Computed values

## Al in Fm-3m
r2SCAN meta-GGA results
average volume per atom: 15.9 Å³ per atom
lab value: volume = 16.60 Å³/atom (diffraction)

## InGaS3 in Cm, (010) surface plane, 3.8 Å film
PBE+D3(BJ) results
remark: doubtful: it includes the strain energy of another functional's geometry
surface formation energy: 0.49 J/m²

## ZrN (zirconium nitride) in P-3m1, S at the N position (S(N)), 1 in 18
DFT (PBEsol) results
substitution energy: 1.49 eV

## rock-salt yttrium antimonide in Fm-3m, (110) surface plane, 10.8 Å film
DFT (PBEsol) results
surface formation energy: 1.19 J/m²

## CaNi2As2 in I4/mmm, (100) surface, 4.1 Å film
MACE-MPA-0 (machine-learned potential) results
surface formation energy: 0.79 J/m²

## high quartz (silica)
TASK results
conduction-band effective mass: 0.54 mₑ
lab value: SiO2 (amorphous): electron mass = 0.5 m_e (film, tunnelling effective mass, thermally grown thin oxide, Fowler-Nordheim tunnelling)

## ordered In0.25Ga0.25Al0.5N in Pm, neutral Al-on-In antisite defect (Al(In)), 32-atom cell
DFT (PBE) results
computed largest energy gap near the Fermi level: 2.186 eV
computed E_gap (HOMO-LUMO): 2.186 eV

## A-type Y2O3 in P-3m1, (0001) surface, 5.8 Å film
optB88-vdW results
conduction band minimum below the vacuum level: 2.49 eV
lab value: Y2O3 (Ia-3): electron affinity = 1.84 eV

## Hf2TiCN2 in P-3m1, neutral Ti vacancy defect (v(Ti)), 24-atom cell, from the pure elements
DFT (PBEsol) results
E_form: 3.89 eV

## HfZrTiN3 in P3m1, (11-20) surface, 7.8 Å film
r2SCAN meta-GGA results
mean nearest-neighbour distance: 2.096 Å
height difference between the highest and lowest nuclei in the film: 6.295 Å
shortest interatomic distance: 1.978 Å

## ScGaAl2N4 in P4mm, (110) surface, 10.7 Å film
PET-OMAD-S (machine-learned potential) results
surface formation energy: 1.05 J/m²

## beta-Sn3N4 in P63/m, (0001) surface, 8.7 Å film
PBE+D3 results
WF: 5.71 eV